{"compound": "CuAl", "space_group": "#12", "method": "DFT-r2SCAN", "root mean square displacement (RMSD) of Cu along the crystallographic a axis at 298 K [angstrom]": 0.088, "rms displacement of Cu along the b axis at 298 K [angstrom]": 0.090, "rms displacement of Cu along c at 298 K [angstrom]": 0.085, "root mean square displacement (RMSD) of Al along the crystallographic a axis at 298 K [angstrom]": 0.083, "rms displacement of Al along the b axis at 298 K [angstrom]": 0.077, "rms displacement of Al along c at 298 K [angstrom]": 0.082}
{"compound": "BaThBr6", "space_group": "#51", "method": "r2SCAN+rVV10", "root mean square displacement (RMSD) of Br along the crystallographic a axis at 298 K [angstrom]": 0.129, "rms displacement of Br along the b axis at 298 K [angstrom]": 0.126, "rms displacement of Br along c at 298 K [angstrom]": 0.125}
{"compound": "Zr6O11", "space_group": "#25", "method": "DFT-r2SCAN", "αh": 3.64, "hole-polaron binding energy Eb [meV]": 222, "average LO phonon energy [meV]": 57}
{"compound": "Cu2FeAsO6", "space_group": "#1", "system": "at 600 K", "method": "r2SCAN+U", "median mean free path (MFP) of heat-conducting phonons [nm]": 11, "thermal-conductivity-weighted median phonon group velocity [km s⁻¹]": 3.4, "median relaxation time of heat-carrying phonons [ps]": 2.9}
{"compound": "Ga4SnSb2Te", "space_group": "#121", "system": "electron transport", "method": "r2SCAN+SOC", "remark": "The undoped crystal's own electrons and holes change the coefficient by 10 μV/K or more up to 10¹⁸ per cm³ at 600 K and up to 10¹⁹ at 900 K, and the second set's often at heavier doping and lower temperature too. Those values hang on the gap, and on giving electrons and holes the same relaxation time. r2SCAN usually makes a gap too narrow. HSE06 gives these bands a gap of 0.63 eV", "S (900 K, doping 1e+18 cm⁻³) [uV/K]": -227, "S (900 K, doping 1e+19 cm⁻³) [uV/K]": -299, "S (900 K, doping 1e+20 cm⁻³) [uV/K]": -188}
{"compound": "selenium monosulfide", "space_group": "#70", "method": "r2SCAN and r2SCAN+rVV10", "remark": "has imaginary modes", "ε_inf": 4.23, "index of refraction": 2.06, "birefringence magnitude": 0.512, "below-bandgap Fresnel reflectance": 0.120, "optical polarizability [Å³ per formula unit]": 8.78, "highest infrared-active longitudinal optical mode frequency [cm⁻¹]": 394}
{"compound": "Sr3CaS4", "space_group": "P4/mmm", "method": "r2SCAN+rVV10", "volume [Å³ per atom]": 26.2}
{"compound": "In2GeSe4", "space_group": "#12", "method": "HSE06+SOC", "σ3/τ (undoped, 300 K) [×10¹⁸ per Ω m s]": 3.1e-05, "σ3/τ (undoped, 600 K) [×10¹⁸ per Ω m s]": 0.022, "σ3/τ (undoped, 900 K) [×10¹⁸ per Ω m s]": 0.26}
{"compound": "AgMg2InS4", "space_group": "#8", "method": "DFT-r2SCAN", "remark": "without LO-TO splitting", "highest optical phonon frequency at Γ [cm⁻¹]": 379}
{"compound": "BaSbO(BO3)", "space_group": "#62", "system": "electron transport", "method": "r2SCAN+SOC", "maximum power factor divided by relaxation time at room temperature [×10¹⁰ W/(m K² s)]": 10, "maximum power factor divided by relaxation time at 600 K [×10¹⁰ W/(m K² s)]": 27, "maximum power factor divided by relaxation time at 900 K [×10¹⁰ W/(m K² s)]": 39}
{"compound": "lithium yttrium tungstate", "space_group": "#13", "system": "at 300 K", "method": "DFT-r2SCAN", "median heat-carrier speed in the least thermally conductive direction [km s⁻¹]": 1.3, "median τ of heat-carrying phonons along the direction of lowest κ [ps]": 3.2}
{"compound": "Ba3Co2RuO9", "space_group": "#8", "system": "at 300 K", "method": "r2SCAN+U", "phonon frequency below which 50% of the heat is carried for a grain size of 100 nm [cm⁻¹]": 75, "phonon frequency below which 90% of the heat is carried for a grain size of 100 nm [cm⁻¹]": 262}
{"compound": "CdAlAsSe", "space_group": "#160", "method": "r2SCAN+rVV10", "1D u_rms(Cd) at 298 K [angstrom]": 0.133, "1D u_rms(Al) at 298 K [angstrom]": 0.100, "1D u_rms(As) at 298 K [angstrom]": 0.096, "1D u_rms(Se) at 298 K [angstrom]": 0.113}
{"compound": "hexagonal diplatinum silicide", "method": "DFT-r2SCAN", "bulk modulus (K) [GPa]": 215}
{"compound": "Ba2SrTeO6", "space_group": "R-3", "system": "holes", "method": "HSE06+SOC", "S (600 K, doping 1e+18 cm⁻³) [uV/K]": 842, "S (600 K, doping 1e+19 cm⁻³) [uV/K]": 644, "S (600 K, doping 1e+20 cm⁻³) [uV/K]": 446, "S (600 K, doping 1e+21 cm⁻³) [uV/K]": 248}
{"compound": "α-gallium(III) nitride", "system": "at 300 K", "experiment": "thermal conductivity 2.3 W/(cm K) (wurtzite, 298 K)", "method": "DFT-r2SCAN", "lattice thermal conductivity [W/m·K]": 230, "lattice thermal conductivity κ_pure of isotopically pure material [W/m·K]": 320, "κ_lat (grain size 100 nm) [W/m·K]": 60, "lattice component of thermal diffusivity [mm²/s]": 91, "volumetric specific heat at constant volume [MJ/(m³ K)]": 2.56, "mode-heat-capacity-weighted average anharmonic linewidth as a percentage of frequency": 0.17}
{"compound": "theophrastite (nickel(II) hydroxide)", "experiment": "band gap 3.5 eV (powder, UV-Vis diffuse reflectance edge)", "method": "r2SCAN+U+rVV10", "calculated bandgap [eV]": 3.66}
{"compound": "CuHgInTe3", "space_group": "#8", "system": "hole-type charge carriers", "method": "r2SCAN+SOC", "remark": "The undoped crystal's own electrons and holes change the coefficient by 10 μV/K or more up to 10¹⁹ per cm³ at 300 K, up to 10¹⁹ at 600 K and up to 10²⁰ at 900 K, and the second set's often at heavier doping and lower temperature too. Those values, of which some even have their sign reversed, hang on the gap, and on giving electrons and holes the same relaxation time. r2SCAN usually makes a gap too narrow. HSE06 gives these bands a gap of 0.34 eV", "highest power factor normalised by the relaxation time at room temperature with a Seebeck coefficient of magnitude no less than 100 microvolts per K [×10¹⁰ W/(m K² s)]": 4.3, "highest power factor normalised by the relaxation time at 600 K with a Seebeck coefficient of magnitude no less than 100 microvolts per K [×10¹⁰ W/(m K² s)]": 16}
{"compound": "La2SiO4Te", "space_group": "#57", "method": "DFT-r2SCAN", "1D u_rms(La) at 298 K [angstrom]": 0.079, "1D u_rms(Si) at 298 K [angstrom]": 0.067, "1D u_rms(O) at 298 K [angstrom]": 0.084, "1D u_rms(Te) at 298 K [angstrom]": 0.089}
{"compound": "Sr2PdF6", "space_group": "Cmce", "system": "electrons", "method": "r2SCAN+SOC", "remark": "The electrons are so heavy that they may hop rather than move in bands, which the calculation assumes", "S (600 K, doping 1e+18 cm⁻³) [uV/K]": -827, "S (600 K, doping 1e+19 cm⁻³) [uV/K]": -629, "S (600 K, doping 1e+20 cm⁻³) [uV/K]": -430, "S (600 K, doping 1e+21 cm⁻³) [uV/K]": -226}
{"compound": "BaIn2(P2O7)2", "space_group": "C2/c", "method": "DFT-r2SCAN", "enthalpy of formation [eV atom⁻¹]": -2.48}
{"compound": "Ca3(SeO4)(TeO3)2", "space_group": "P21", "method": "DFT-r2SCAN", "maximum longitudinal piezoelectric coefficient e33* [C/m²]": 0.24, "hydrostatic piezoelectric strain coefficient (magnitude) [pC/N]": 3.6, "square of the maximum thickness-mode electromechanical coupling factor [%]": 1.7}
{"compound": "ZnGa2SiAs4", "space_group": "I-42m", "method": "DFT-r2SCAN", "remark": "signs depend on the cell's orientation", "d14 (SHG) [pm/V]": -98.9}
{"compound": "Cs2UTe3", "space_group": "#12", "method": "r2SCAN+rVV10", "net spin moment [μB/atom]": 0.00}